cesium hafnium iodide (#225)
functional: HSEsol
computed smallest direct gap: 3.02 eV
ρ: 5.15 g cm⁻³
signed distance to the hull of all other phases (positive above): -69 meV per atom

CsKMnSe4 (#9)
functional: r2SCAN
computed smallest direct gap: 0.96 eV

MnInI3 (#188)
functional: r²SCAN+U+rVV10
computed smallest direct gap: 2.26 eV

Li2O2 (P-62m)
functional: HSE06
computed smallest direct gap: 5.20 eV
experiment: Li2O2 (P63/mmc): optical gap = 3.0 eV (powder, 295 K, UV/Vis diffuse reflectance)

potassium vanadium trifluoride (#20)
functional: r²SCAN+U
computed smallest direct gap: 2.89 eV

AsOBr (#5)
functional: HSE06
computed smallest direct gap: 4.10 eV

monoclinic copper(II) fluoride
functional: HSE06
computed smallest direct gap: 4.90 eV
ρ: 4.75 g cm⁻³
experiment: density = 4.85 g/cm³

BaSbO2Cl (Cmcm)
functional: HSE06
computed smallest direct gap: 4.05 eV

RhO2H (Pnnm), no spin
functional: r2SCAN
computed smallest direct gap: 1.73 eV

ordered Sc0.5Al0.5N (#166)
functional: HSE06
computed smallest direct gap: 3.88 eV

Pt2SCl2 (#119), spin polarisation off
functional: PBE
computed smallest direct gap: 1.11 eV

Mg3Mn4O8 (#166)
functional: r²SCAN+U
computed smallest direct gap: 1.49 eV

LuAgF4 (#8)
functional: HSE06
computed smallest direct gap: 4.61 eV
ρ: 7.76 g cm⁻³
signed distance to the hull of all other phases (positive above): 14 meV per atom

Cu2ZnSnS4 (I-4)
functional: HSE06
computed smallest direct gap: 1.44 eV
ρ: 4.51 g cm⁻³
signed distance to the hull of all other phases (positive above): -18 meV per atom
experiment: density = 4.49 g/cm³ (tetragonal)

VTcF6 (#148)
functional: r²SCAN+U
computed smallest direct gap: 0.79 eV

LuAuSn (F-43m)
functional: HSE06
computed smallest direct gap: 1.47 eV

K2PdBr5 (#123)
functional: HSE06
computed smallest direct gap: 0.88 eV

PbMg2I6 (#148)
functional: HSE06
computed smallest direct gap: 4.04 eV

bismuth diselenide (#12)
functional: HSE06
computed smallest direct gap: 1.30 eV

bismuth tantalate (#52)
functional: r²SCANh
computed smallest direct gap: 4.40 eV
computed electronic band gap E_g with SOC included: 4.10 eV
ρ: 9.12 g cm⁻³
signed distance to the hull of all other phases (positive above): -37 meV per atom
experiment: BiTaO4 (P-1): band gap = 2.77 eV (powder, UV-visible diffuse reflectance); BiTaO4 (phase not stated): band gap = 2.6 eV, density = 9.149 g/cm³ (from XRD lattice parameters)

NbV2Al (#225)
functional: r2SCAN
computed smallest direct gap: 0.75 eV

Na2Eu2ZnO5 (P3m1)
functional: r2SCAN
computed smallest direct gap: 0.48 eV

orthorhombic antimony selenide (#62)
functional: HSE06
computed smallest direct gap: 1.46 eV
experiment: smallest direct gap = 1.17 eV (orthorhombic, 298 K)

Ba2LaInSe5 (#36)
functional: HSE06
computed smallest direct gap: 1.92 eV